Simulation summary

Calculations on Rb$_{2}$PtP$_{2}$ (Cmcm) with r2SCAN+rVV10 yield a density of 5.05 g/cm³, an energy above competing phases of -5 meV/atom and a cohesive energy of 3.61 eV/atom.
With DFT-PBEsol, we obtain for Lu$_{2}$Ru (I4/mmm) a density of 11.30 g/cm³ and a states at Fermi level of 0.43 per eV per atom.
With DFT-HSE06, we obtain for Hf(BO3)F (Pmma) a magnetic moment of 0.00 μB/atom.
Calculations on LaThN$_{2}$Br (I4mm) with r2SCAN+rVV10 yield a formation energy of -2.01 eV/atom.
Calculations on LiMnS$_{2}$ (Pmmn) with DFT-r2SCAN yield a largest atomic moment of 3.56 μB, a magnetisation of 0.00 T and a lead of parallel spins over the best other order of -68 meV per magnetic atom.
With DFT-r2SCAN, we obtain for Na2HgPb (Cmcm) a density of 6.54 g/cm³, an energy above competing phases of 24 meV/atom, a cohesive energy of 1.60 eV/atom and a states at Fermi level of 0.22 per eV per atom.
With PBE0, we obtain for orthorhombic Li$_{3}$CrF$_{6}$ a formation energy of -3.10 eV/atom.
Calculations on TaRuSb (F-43m) (temperature: 300) with Boltzmann equation in PET-OMat, on a structure that the potential relaxed and DFT didn't yield a share of the lattice thermal conductivity that is tunnelling between modes at 300 K by the Boltzmann equation in a learned potential of 0.0 %, a share of the heat-carrying phonons' scattering that is by four-phonon collisions at 300 K by the Boltzmann equation in a learned potential of 3 % and a free path beyond which half of the heat is carried at 300 K by the Boltzmann equation in a learned potential of 45.1 nm.
Calculations on Heusler Au$_{2}$ZrIn (Fm-3m) with DFT-r2SCAN yield a formation energy of -0.53 eV/atom.
With DFT-r2SCAN, we obtain for NaAgSe (P4/nmm) a formation energy of -0.75 eV/atom.
Calculations on CdInGaTe$_{4}$ (I-4) with r2SCAN+rVV10 yield a volume of 34.0 Å³/atom.
Calculations on Mn$_{2}$O$_{3}$ (manganese(III) oxide) (C2/c) with r2SCAN+U yield a volume of 10.4 Å³/atom. Experimentally, Mn2O3 (Ia-3) has a volume of 10.45 Å³/atom (diffraction).
Calculations on NbSe2I2 (C2/m) with r2SCAN+rVV10 yield a volume of 30.3 Å³/atom.
With r2SCAN+rVV10, we obtain for CuCl (copper(I) chloride) (I4/m) a density of 3.74 g/cm³ and a cohesive energy of 3.23 eV/atom. In experiments on CuCl (F-43m), the cohesive energy is 143 kcal/mol (four-coordinate structure). In experiments on CuCl (cubic, F-43m), the density is 4.14 g/cm³ (298 K).
With DFT-HSE06, we obtain for LiIn(TeO$_{3}$)$_{2}$ (P3) a calculated band gap of 5.00 eV.
Calculations on BI3 (P63/mmc) with r2SCAN+D4 yield a magnetic moment of 0.00 μB/atom.
Calculations on Na$_{4}$HgP$_{2}$ (R-3m) with DFT-HSE06 yield a calculated band gap of 1.60 eV.
Calculations on TaNb (Pm-3m) with DFT-r2SCAN yield a magnetic moment of 0.00 μB/atom.
With DFT-PBEsol, we obtain for Li$_{15}$Mg$_{6}$Cu$_{15}$Sb$_{4}$ (R-3m) a magnetic moment of 0.00 μB/atom.
With r2SCAN+rVV10, we obtain for Sc$_{2}$SnSe$_{4}$ (Pnma) a lowest optical vibration of 9 cm⁻¹ and a highest vibration at Γ, with the longitudinal shift of 297 cm⁻¹.
With DFT-r2SCAN, we obtain for Yb$_{2}$InGe$_{2}$ (P4/mbm) a density of 8.89 g/cm³, an energy above competing phases of -31 meV/atom, a cohesive energy of 3.56 eV/atom and a states at Fermi level of 0.88 per eV per atom.
With DFT-HSE06, we obtain for LiIn$_{3}$Br$_{6}$ (P2$_{1}$/c) a calculated least direct gap of 2.30 eV.
Calculations on příbramite (copper antimony diselenide) with DFT-HSE06 yield a calculated least direct gap of 1.30 eV.
With DFT-r2SCAN, we obtain for Ca$_{2}$LaGeN (P4/mmm) a formation energy of -1.08 eV/atom.
With DFT-r2SCAN, we obtain for Ba2NiRhN2 (Pmmm) a phonon-limited resistivity at 300 K along the best direction in r2SCAN of 5.75 μΩ cm, a ratio of the highest to the lowest resistivity by direction in r2SCAN of 40.97, a phonon-limited resistivity at 77 K by Ziman's formula in r2SCAN of 1.86 μΩ cm, a rise of the phonon-limited resistivity with temperature at 300 K in r2SCAN of 0.388 % per K, a Drude lifetime of the electrons at 300 K in r2SCAN of 28.7 fs and a plasma energy in r2SCAN of 4.10 eV.
With r2SCAN+rVV10, we obtain for KWO2N (Pmc21) a static dielectric constant of 22.3.
Calculations on TaPt$_{2}$ (Cmcm) with DFT-r2SCAN yield a density of 19.62 g/cm³, an energy above competing phases of -77 meV/atom, a cohesive energy of 7.26 eV/atom and a states at Fermi level of 0.35 per eV per atom.
With Boltzmann equation in r2SCAN, we obtain for AgSbP14 (Pnma) (temperature: 300) a mean width of the phonons, as a share of their frequency, in r2SCAN at 300 K of 1.6 %.
With r2SCAN+rVV10, we obtain for TeBr$_{2}$Cl$_{2}$ (P2/c) an energy above competing phases of 9 meV/atom.
Calculations on CuPt$_{2}$S$_{4}$ (P2/m) with DFT-HSE06 yield a calculated least direct gap of 1.36 eV.
With DFT-r2SCAN, we obtain for MgTcAs (P4/nmm) a density of 6.25 g/cm³, a cohesive energy of 3.95 eV/atom and a states at Fermi level of 0.415 per eV per atom.
With DFT-r2SCAN, we obtain for ThMgGa (P-62m) a formation energy of -0.39 eV/atom.